* LiSbO2 (C2/c, #15): r²SCAN volume 16 Å³/atom
* LaIn4AgS8 (R3m, #160): PET-OMat-S (machine-learned potential) formation energy -0.8 eV/atom
* Ca2Au2AsP (Cm, #8): GGA-PBEsol density of states within about 0.4 eV of the Fermi level 0.260 states/eV per atom, highest zone-centre vibration of the computed cell 344.3 cm⁻¹, energy of mixing from CaAuAs and CaAuP in the P-6m2 structure -0.039 meV/atom
* TiGe2O6 (P-31m, #162): GGA-PBEsol formation energy -2.1 eV/atom
* BiSb3S4Se2 (Cm, #8): HSE06+D3(BJ) calculated band gap 0.5 eV
* Ca4N2ClI (R-3m, #166), -1.2% biaxial strain in the (11-20) plane: r²SCAN energy relative to the unstrained cell 2.440 meV/atom, mean in-plane stress, positive in tension -1.601 GPa
* Hf2CTe (R-3m, #166): rSCAN density of states within about 0.2 eV of the Fermi level 0.310 states/eV per atom, mean Fermi velocity 3.803 10⁵ m/s
* FeSi2 (P4/mmm): HSE density of states within about 0.2 eV of the Fermi level 0.304 states/eV per atom, mean Fermi velocity 3.025 10⁵ m/s
* Fe2AlB2 (Cmmm): PBEsol+DMFT largest lasting moment of a d shell in the paramagnet 0.725 μB, largest instantaneous moment of a d shell 1.793 μB, mass enhancement of the quasiparticles 2.230
* metallic rhodium (I4/mmm, #139): HSE density of states within about 0.2 eV of the Fermi level 0.777 states/eV per atom, mean Fermi velocity 9.447 10⁵ m/s
* K5AuCl4 (C2/m, #12): DFT-LDA (remark: doubtful: it includes the strain energy of another functional's geometry) formation energy -1.7 eV/atom
* Hf2FeCoAl8 (I4/mmm, #139): AM05 magnetic moment 0.1 μB/atom
* lithium metavanadate (Cm, #8): HSE calculated smallest direct gap 4.525 eV [expt.: LiVO3 (C2/c): band gap = 3.1 eV (powder, 295 K, diffuse reflectance)]
* GaAl2PAs2 (P3m1), +2.4% biaxial strain in the (0001) plane: GGA-PBEsol energy relative to the unstrained cell 12.51 meV/atom, mean in-plane stress, positive in tension 3.755 GPa
* Ir7Cu (Fm-3m, #225): GGA-PBEsol longitudinal speed of sound in a polycrystal 5.343 km/s, transverse speed of sound in a polycrystal 2.967 km/s, elastic Debye temperature 410.0 K
* HfSn3Zr4N2 (Fmmm, #69): mBEEF density of states within about 0.2 eV of the Fermi level 0.661 states/eV per atom